{"compound": "TiVSi4", "space_group": "Amm2, No. 38", "method": "r²SCAN", "density of electronic states g(E) within roughly 0.2 eV on either side of the Fermi level [states/eV per atom]": 0.423}
{"compound": "KTiPI", "space_group": "R3m", "method": "MACE-MPA-0 (machine-learned potential)", "G_VRH [GPa]": 17.75, "VRH Young's modulus [GPa]": 45.79, "stiffness matrix element C11 [GPa]": 65.54, "stiffness matrix element C12 [GPa]": 18.08, "stiffness matrix element C13 [GPa]": 24.20, "stiffness matrix element C33 [GPa]": 63.14}
{"compound": "HfTa2N3", "space_group": "P-3m1, No. 164", "method": "PBEsol", "remark": "doubtful: it includes the strain energy of another functional's geometry", "E_form [eV per atom]": -1.56}
{"compound": "ZnSn5O6", "system": "free-standing 2D crystal", "method": "PBEsol", "remark": "doubtful", "ionization energy [eV]": 5.16}
{"compound": "Mn5S8", "space_group": "C2/m", "method": "PBEsol", "mean atomic volume [Å3/atom]": 14.6}
{"compound": "TiCrN2", "space_group": "R-3m, No. 166", "system": "at 1.5 GPa", "method": "PBEsol", "net magnetization [μB per atom]": 0.51}
{"compound": "HgZnGaSb2", "space_group": "P2/m, No. 10", "system": "at 4 GPa", "method": "PBE", "longest Ga–neighbour distance in the first coordination sphere [Å]": 3.068, "ΔV/V [%]": -8.802}
{"compound": "ZnS", "space_group": "P3m1, No. 156", "expt.": "ZnS (10-layer polytype, P63mc): volume = 19.76 Å³/atom (diffraction)", "method": "Stillinger-Weber (force field)", "mean atomic volume [Å3/atom]": 19.7}